Calculated properties

hexagonal La2Mg3P4 (space group No. 194), temperature: 300 by Boltzmann equation in PET-MAD, on a structure that the potential relaxed and DFT didn't → mean lattice thermal conductivity at 300 K by the Boltzmann equation in a learned potential 4.34 W/(m K), lattice thermal conductivity in its best direction at 300 K by the Boltzmann equation in a learned potential 5.18 W/(m K), lattice thermal conductivity in its worst direction at 300 K by the Boltzmann equation in a learned potential 2.67 W/(m K), ratio of the best direction's lattice thermal conductivity to the worst's at 300 K by the Boltzmann equation in a learned potential 1.94, mean lattice thermal conductivity with one isotope of each element at 300 K by the Boltzmann equation in a learned potential 4.42 W/(m K), mean width of the phonons, as a share of their frequency, at 300 K by the Boltzmann equation in a learned potential 1.8 %
hexagonal Hf3Zr3RhIn2 (space group No. 189) by r²SCAN → formation energy -0.42 eV/atom
DyS (space group Fm-3m) by r²SCAN → formation energy -2.28 eV/atom
tetragonal NbSiAs (space group No. 129), pair: As Si by a learned potential → cost of the cheapest exchange of two atoms by a learned potential 1.03 eV, height of the lowest other order in a small cell by a learned potential 190 meV per atom
orthorhombic SrPoO3 (space group No. 62) by r²SCAN+rVV10 → density 7.32 g/cm³, energy above competing phases -11 meV/atom, cohesive energy 4.61 eV/atom
orthorhombic Hg2PdF4 (space group No. 71) by optB86b-vdW → magnetic moment 0.00 μB/atom
cubic TiW3 (space group No. 225) by r²SCAN → calculated band gap 0.00 eV
rhombohedral ScZrBeAl3 (space group No. 166) by GGA-PBEsol → formation energy -0.43 eV/atom
Ba2O (space group Ibam) by HSE → formation energy -1.77 eV/atom
orthorhombic TlLaSnTe3 (space group No. 44) by r²SCAN → electronic permittivity 13.69
monoclinic LiLa2SbO6 (space group No. 12) by r²SCAN → volume 12.7 Å³/atom [measured: LiLa2SbO6 (P21/c): volume 12.81 Å³/atom (diffraction)]
tetragonal LiSc2Tc (space group No. 123) by GGA-PBEsol → magnetic moment 0.00 μB/atom
triclinic Ca2TiSi3O10 (space group No. 2) by HSE → calculated least direct gap 4.77 eV
tetragonal BaIn2Te4 (space group No. 97) by HSE → volume 38.4 Å³/atom
Ca4GeSeS4 (space group I4) by r²SCAN → density 3.14 g/cm³, energy above competing phases 60 meV/atom, cohesive energy 4.61 eV/atom
SrIrH7 (space group P21/m) by r²SCAN+rVV10 → scattering efficiency of the strongest Raman line between 1500 and 3000 cm⁻¹ 2201.3 10⁻⁹ per cm and steradian